DFT results

Crystal & Symmetry & Case & measured & Method & Result \\
\hline
Pd$_3$Si$_2$ & R-3m & -1.2% isotropic strain within the (0001) plane & - & r²SCAN & cell parameter a 2.854 Å; unit-cell parameter c 29.95 Å; ρ 8.852 g/cm^3; average nearest-neighbor distance ⟨d$_{NN}$⟩ 2.474 Å; shortest Pd–neighbor distance in the first coordination shell 2.447 Å; longest Pd–X distance (X = first-shell neighbor) 2.854 Å \\
chalcostibite CuSbS$_2$ & Pnma & -0.5% isotropic strain within the (001) plane & CuSbS2 (Pnma): a = 6.016, b = 3.797, c = 14.499 Å (diffraction, on the paper's own axes); unstrained CuSbS2 (orthorhombic, Pnma): density = 4.98 g/cm³ & r²SCAN & cell parameter a 6.052 Å; b lattice parameter 3.773 Å; unit-cell parameter c 14.62 Å; ρ 4.961 g/cm^3; average nearest-neighbor distance ⟨d$_{NN}$⟩ 2.324 Å; shortest Cu–neighbor distance in the first coordination shell 2.279 Å \\